Calculated properties

YNbO$_{4}$ (yttrium niobate) (space group P2/c, monoclinic), (010)-oriented surface, 10.8 Å slab | PBEsol | calculated minimum vertical band gap 3.319 eV [experiment: bulk YNbO4 (monoclinic fergusonite, C2/c): band gap = 4.56 eV (powder, 300 K, diffuse reflectance)]
Sc$_{2}$Ge$_{2}$S$_{5}$ (space group P$\bar{3}$m1, trigonal), isolated sheet, 2 monolayers | GLLB-SC | calculated minimum vertical band gap 1.550 eV
defect stannite zinc thiogallate | HSE06@PBE | calculated minimum vertical band gap 3.066 eV
BaCuP (space group P63/mmc), (11-20) surface, 8.5 Å film | PW91 | calculated minimum vertical band gap 0.523 eV
theta-alumina (100), 5.8 Å slab | HSE06@PBE | calculated minimum vertical band gap 6.020 eV [experiment: bulk Al2O3 (sapphire, R-3c): band gap = 9.0 eV (300 K)]
alpha-cristobalite GeO2 (space group P41212) | PBEsol | calculated minimum vertical band gap 3.388 eV [experiment: GeO2 (rutile, P42/mnm): optical gap = 5.35 eV (direct-allowed transition)]
HfSSe (space group P2$_{1}$/m, monoclinic), isolated sheet, 2 monolayers | HSEsol | calculated minimum vertical band gap 1.367 eV
stishovite (silica) (space group P4$_{2}$/mnm, tetragonal), (110)-oriented surface, 14.8 Å slab | r2SCAN | calculated minimum vertical band gap 4.713 eV [experiment: bulk SiO2 (P42/mnm): optical gap = 8.75 eV (single crystal, 290 K, optical absorption threshold)]
BN (boron nitride) (space group P$\bar{6}$m2, hexagonal), isolated sheet, 3 monolayers | HSE06 | calculated minimum vertical band gap 5.955 eV [experiment: BN (hexagonal (layered), P63/mmc): smallest direct gap = 6.42 eV (film, 300 K, photocurrent excitation spectroscopy)]
Ga2AlP3 (space group I-4m2) | HSE06@PBE | calculated minimum vertical band gap 2.506 eV
1T-tin diselenide | PBE+D3 | calculated minimum vertical band gap 0.819 eV [experiment: smallest direct gap = 1.62 eV (CdI2 type (C6), direct transition, optical absorption)]
zinc-blende cadmium selenide (110), 6.6 Å slab | PBEsol | calculated minimum vertical band gap 1.470 eV [experiment: bulk CdSe (sphalerite, F-43m): band gap = 1.7 eV (300 K, direct)]
beta-Sn3N4 (space group P63/m), (0001) surface, 3.5 Å film | PBE | calculated minimum vertical band gap 1.295 eV [experiment: bulk Sn3N4 (γ, spinel, Fd-3m): band gap = 1.55 eV]
Pt$_{2}$HfS$_{6}$ (space group P$\bar{3}$1m, trigonal), isolated sheet, 2 monolayers | r²SCAN+D3(BJ) | calculated minimum vertical band gap 1.614 eV
beta-Zr$_{2}$N$_{2}$S | HSE06@PBE | calculated minimum vertical band gap 2.792 eV
wurtzite zinc selenide (10$\bar{1}$0), 13.8 Å slab | HSE06@PBE | calculated minimum vertical band gap 2.658 eV [experiment: bulk ZnSe (wurtzite, P63mc): band gap = 2.8 eV]
In$_{2}$S$_{3}$ (indium sulfide) (space group R$\bar{3}$m, rhombohedral), isolated sheet, 3 monolayers | HSE06 | calculated minimum vertical band gap 1.950 eV [experiment: bulk In2S3 (β, I41/amd): smallest direct gap = 2.03 eV (300 K, optical)]
InGaSe2 (space group R3m) | PBE+D3(BJ) | calculated minimum vertical band gap 0.323 eV
4H-zinc sulfide (10$\bar{1}$0) (space group P6$_{3}$mc, hexagonal), 13.3 Å slab | PBE | calculated minimum vertical band gap 1.821 eV [experiment: bulk ZnS (4H, P63mc): band gap = 3.85 eV]
Ga2AlP2As (space group I-4m2) | revPBE | calculated minimum vertical band gap 1.512 eV
CsSbF6 (space group R-3), (11-20) surface, 11.3 Å film | HSE06@PBE | calculated minimum vertical band gap 7.881 eV
wurtzite tin carbide (11$\bar{2}$0) (space group P6$_{3}$mc, hexagonal), hydrogen-terminated film, 7.1 Å thick | PBE0@PBE | calculated minimum vertical band gap 4.300 eV
HfTiO$_{4}$ (hafnium titanate) (space group I$\bar{4}$m2, tetragonal), (100)-oriented surface, 3.9 Å slab | HSEsol | calculated minimum vertical band gap 5.758 eV
GeSi$_{3}$ (11$\bar{2}$0) (space group R3m, rhombohedral), hydrogen-terminated film, 5.8 Å thick | PBEsol | calculated minimum vertical band gap 1.387 eV